{"formula": "indium gallium aluminum arsenide (In2GaAl2As5)", "sg": "R3m", "case": "(11-20) facet, 4.1 Å film", "xc": "DFT-PBEsol", "average distance from each atom to its closest neighbor [Å]": 2.461, "separation of the film's two opposite outermost atomic planes [Å]": 2.895, "shortest interatomic distance [Å]": 2.392}
{"formula": "Al3PAs2(11-20) slab", "sg": "P3m1", "case": "6.0 Å film", "xc": "PBE0@PBE", "computed E_g^dir [eV]": 1.777}
{"formula": "ordered TiSi0.5Ge0.5(010) slab", "sg": "C2/m", "case": "9.1 Å film", "xc": "r2SCAN+rVV10", "electronic density of states near the Fermi level (within about 0.2 eV) [states/eV per atom]": 0.821}
{"formula": "antifluorite Na2Se(110) slab", "sg": "Fm-3m", "case": "14.5 Å film", "xc": "HSE06@PBE", "ionization potential [eV]": 5.26}
{"formula": "HfZr3S2Se4Te2", "case": "sheet", "xc": "r2SCAN+rVV10", "ionization potential [eV]": 5.38}
{"formula": "NaCl-type BaO(110) slab", "case": "11.9 Å film", "xc": "DFT-PBEsol", "remark": "doubtful: it includes the strain energy of another functional's geometry", "surface energy per unit area [J/m^2]": 0.73}
{"formula": "titanium tantalum silicide (TiTaSi4)", "sg": "Amm2", "case": "(010) facet, 5.3 Å film", "xc": "DFT-PBE", "remark": "doubtful: it includes the strain energy of another functional's geometry", "surface energy per unit area [J/m^2]": 1.93}
{"formula": "Al3InGaP3As2", "sg": "Pm", "xc": "DFT-PBE", "computed band gap E_g [eV]": 1.02}
{"formula": "WSeTe", "sg": "Pm", "xc": "r2SCAN+D3(BJ)", "unit cell dimension a [Å]": 5.900, "b [Å]": 3.416, "c-axis lattice parameter [Å]": 13.81, "crystallographic density D_x [g/cm^3]": 9.318, "average distance from each atom to its closest neighbor [Å]": 2.592, "cell angle beta (conventional cell) [degrees]": 91.75}
{"formula": "InGa5P3SbAs2", "sg": "Pm", "xc": "GW (G0W0 from PBE)", "computed band gap E_g [eV]": 0.96}
{"formula": "zinc tin oxide (ZnSnO3)", "sg": "C2/m", "case": "(001) facet, 22.9 Å film", "xc": "DFT-PBE", "ionization potential [eV]": 7.70}
{"formula": "ordered Ge0.5Si0.5O2(010) slab", "sg": "Pmn21", "case": "17.3 Å film", "xc": "SevenNet-l3i5+D3(BJ) (machine-learned potential)", "surface energy per unit area [J/m^2]": 1.06}
{"formula": "ordered Mg0.5Zn0.5O", "sg": "R-3m", "xc": "DFT-PBEsol", "computed largest eigenvalue gap in the neighborhood of the Fermi level [eV]": 2.387, "computed ε(lowest unoccupied) − ε(highest occupied) [eV]": 2.387, "lab value": "Mg0.5Zn0.5O (alloy): band gap 4.5 eV (film)"}
{"formula": "ordered GaSe0.5S0.5", "sg": "Cm", "case": "2D sheet, 2 layers", "xc": "r2SCAN+D3(BJ)", "remark": "doubtful", "effective mass of electrons [m_e]": 0.40}
{"formula": "scandium vanadium silicide (ScVSi4)", "sg": "F222", "xc": "vdW-DF-C09", "electronic density of states near the Fermi level (within about 0.2 eV) [states/eV per atom]": 0.431}
{"formula": "titanium molybdenum nitride (TiMoN2)", "sg": "P-6m2", "case": "(11-20) facet, 8.6 Å film", "xc": "DFT-PBE", "remark": "doubtful: it includes the strain energy of another functional's geometry", "surface energy per unit area [J/m^2]": 2.09}
{"formula": "bcc Fe(110) slab", "sg": "Im-3m", "case": "4.0 Å film", "xc": "DFT-PBE", "work function φ [eV]": 4.79, "lab value": "work function 5.12 eV ((110) face)"}
{"formula": "Cu2Sb-type MnAlGe", "sg": "P4/nmm", "case": "(001) surface, 5.8 Å film", "xc": "DFT (LDA)", "remark": "doubtful: it includes the strain energy of another functional's geometry", "surface energy per unit area [J/m^2]": 1.58}
{"formula": "GaAl2AsSb2(010) slab", "sg": "Imm2", "case": "12.7 Å film", "xc": "DFT-PBEsol", "computed band gap E_g [eV]": 0.45}
{"formula": "InAlSbAs", "sg": "P3m1", "case": "neutral Al vacancy (next to 4 As), 36-atom cell, from the pure elements", "xc": "DFT-PBEsol", "remark": "doubtful", "formation energy E_f [eV]": 3.15}
{"formula": "cobalt nickel arsenide (CoNiAs2)", "sg": "P-3m1", "case": "(11-20) facet, 3.6 Å film", "xc": "DFT-r2SCAN", "work function φ [eV]": 4.97}
{"formula": "palladium iridium platinum germanide (Pd3IrPt2Ge3)", "sg": "Pm", "xc": "PET-OMat-S (machine-learned potential)", "G_VRH [GPa]": 42.78, "VRH Young's modulus [GPa]": 118.4, "largest normal-mode wavenumber at the simulation cell's Brillouin-zone center [cm-1]": 249.3, "mixing enthalpy with respect to Pm PdPtGe and Pm PdIrGe [meV/atom]": 8.103, "Poisson's ratio (Voigt–Reuss–Hill average)": 0.384, "longitudinal acoustic velocity (polycrystalline average) [km s⁻¹]": 4.141}
{"formula": "α-Si3N4", "case": "point defect S_N (site 3 of 4), 1 in 16", "xc": "DFT-PBE", "ΔE_sub [eV]": 4.87}
{"formula": "tungsten titanium carbide (WTi4C5)", "sg": "R-3m", "case": "point defect Ag_Ti (site 2 of 2), 8.33% Ag", "xc": "DFT-PBEsol", "electronic density of states near the Fermi level (within about 0.4 eV) [states/eV per atom]": 0.336}
{"formula": "Na2Zn2PSb", "sg": "P4mm", "xc": "DFT-PBEsol", "cell volume per atom [Å3/atom]": 21.0}
{"formula": "Sn3GeS4Se4", "sg": "P3m1", "xc": "PBE+D3(BJ)", "remark": "without LO-TO splitting", "ω_max(Γ) [cm-1]": 318}
{"formula": "CdSiN2", "sg": "R3m", "case": "(11-20) surface, 7.8 Å film", "xc": "WC", "ionization potential [eV]": 5.03}
{"formula": "KAgLi2Ta2Nb2O12", "sg": "R3", "xc": "MACE-MPA-0 (machine-learned potential)", "remark": "doubtful: the cell and its end members may not have kept one structure", "mixing enthalpy with respect to R3 AgLiTaNbO6 and R3 KLiTaNbO6 [meV/atom]": 7.917}
{"formula": "Ni-Cu-Al compound NiCuAl2", "sg": "P2/m", "case": "point defect Si_Al (next to 6 Al, 2 Cu and 4 Ni), 1 in 16", "xc": "DFT-PBEsol", "electronic density of states near the Fermi level (within about 0.4 eV) [states/eV per atom]": 0.374}
{"formula": "AlB2P3(11-20) slab", "sg": "P3m1", "case": "8.5 Å film", "xc": "MS2", "conduction band minimum below the vacuum level [eV]": 4.65}
{"formula": "2H-SnS2", "sg": "P-3m1", "case": "sheet, 1 layer", "xc": "PBE+D3(BJ)", "ionization potential [eV]": 6.76, "lab value": "SnS2 (P-3m1): ionisation energy 6.54 eV"}
{"formula": "Ga4AlPAs4", "sg": "P1", "case": "neutral point defect V_Ga (site 3 of 4), 30-atom cell, from the pure elements", "xc": "MACE-MPA-0 (machine-learned potential)", "formation energy E_f [eV]": 2.69}